Computed values

According to r2SCAN meta-GGA, Mg2Cd2SeTe3 in Cm has an E_f of -0.87 eV/atom.
At the PBE+D3 level, cadmium mercury iodide (CdHgI4) in P-4m2, no. 115 shows an E_f of -0.71 eV/atom.
At the SevenNet-0 (machine-learned potential) level, Co2CuAu3In6 in P2/m shows an E_f of -0.03 eV/atom.
At the PET-OMat-S (machine-learned potential) level, intermetallic TiCoPtAl in Pmmm, no. 47 shows an E_f of -0.70 eV/atom.
According to DFT (PBE), lutetium cobalt manganese silicide (LuCoMnSi2) in I-4m2, no. 119 has an E_f of -0.67 eV/atom.
According to r2SCAN+D3(BJ), antimony selenide in Pnma, no. 62 (remark: doubtful: it includes the strain energy of another functional's geometry) has an E_f of -0.28 eV/atom. In the lab, Sb2Se3 (Pnma) shows a formation enthalpy of -30.5 kcal/mol (298 K, high-temperature calorimetry).
According to DFT (PBEsol), SrPb2Al3Ge3H3 in R3, no. 146 has an E_f of -0.08 eV/atom.
At the PET-OMat-S (machine-learned potential) level, NiAl in R-3m shows an E_f of -0.40 eV/atom. In experiments on NiAl (B2, Pm-3m), the formation enthalpy is -120 kJ/mol, or -0.61 eV/atom.
According to DFT (PBE), sodium iridium oxide (Na4IrO4) in I4/m, no. 87 (remark: doubtful: it includes the strain energy of another functional's geometry) has an E_f of -1.22 eV/atom.
According to revPBE, lead aluminum tantalum oxide (Pb2AlTaO6) in Fm-3m, no. 225 has an E_f of -2.03 eV/atom.
According to DFT (PBE), WMoS2Se2 in Pm, no. 6 (remark: doubtful: it includes the strain energy of another functional's geometry) has an E_f of -0.74 eV/atom.
According to DFT (PBEsol), Re2SiGe in P21, no. 4 (remark: doubtful: it includes the strain energy of another functional's geometry) has an E_f of -0.12 eV/atom.
According to DFT-LDA, monoclinic lithium zirconate (remark: doubtful: it includes the strain energy of another functional's geometry) has an E_f of -3.05 eV/atom. As measured, it has a formation enthalpy of -1777 kJ/mol (298.15 K, isoperibol solution calorimetry).
According to MACE-MPA-0+D3(BJ) (machine-learned potential), BiSbSTe2 in R3m, no. 160 has an E_f of -0.25 eV/atom.
At the DFT-LDA level, a free-standing 2D crystal of β-gallium(II) sulfide (1-layer slab) shows an E_f of -0.70 eV/atom.
According to DFT (PBEsol), scandium indium oxide (ScInO3) in R3c, no. 161 has an E_f of -2.62 eV/atom.
At the rev-vdW-DF2 level, PbSn2O3 in P21/m shows an E_f of -1.40 eV/atom.
According to PET-OMat-S (machine-learned potential), L12 Cu3Pd in Pm-3m, no. 221 has an E_f of -0.11 eV/atom.
According to DFT (PBEsol), tantalum niobium nitride (TaNb2N3) in Cm, no. 8 has an E_f of -1.37 eV/atom.
At the MACE-MPA-0+D3(BJ) (machine-learned potential) level, Li2TaNbO6 in R3 shows an E_f of -2.76 eV/atom.
According to PBE+D3(BJ), In2SeS in P-3m1, no. 164 has an E_f of -0.53 eV/atom.
At the PET-MAD-S 1.6 (machine-learned potential) level, In4Ga4Sb7As in Pm shows an E_f of -0.22 eV/atom.
According to PET-OMat-S (machine-learned potential), scandium indium nitride (Sc4InN5) in C2/m, no. 12 has an E_f of -1.51 eV/atom.
At the DFT (PBE) level, Rb2BiSbAl2O7 in P3m1, no. 156 shows an E_f of -2.11 eV/atom.
At the WC level, lithium barium palladium hydride (LiBaPdH3) in P63/mmc, no. 194 shows an E_f of -0.49 eV/atom.
According to DFT (PBEsol), In8Sb7As in Fmm2 has an E_f of -0.09 eV/atom.
At the DFT (PBEsol) level, TiGeSi in F222 shows an E_f of -0.57 eV/atom.
According to SevenNet-0 (machine-learned potential), lanthanum bismuth aluminum oxide (LaBiAl2O6) in I-42m, no. 121 has an E_f of -2.71 eV/atom.
At the DFT (PBE) level, SiGe in Pmma, no. 51 (remark: doubtful: it includes the strain energy of another functional's geometry) shows an E_f of 0.02 eV/atom.
According to PET-MAD-S 1.6 (machine-learned potential), zirconium titanium carbide (Zr4TiC5) in C2/m, no. 12 has an E_f of -1.01 eV/atom.
According to PET-OMat-S (machine-learned potential), intermetallic SrZrBi2 in R-3m, no. 166 has an E_f of -0.54 eV/atom.
At the r2SCAN meta-GGA level, Mg3Al2Si3N8 in Pm, no. 6 (remark: doubtful: it includes the strain energy of another functional's geometry) shows an E_f of -1.33 eV/atom.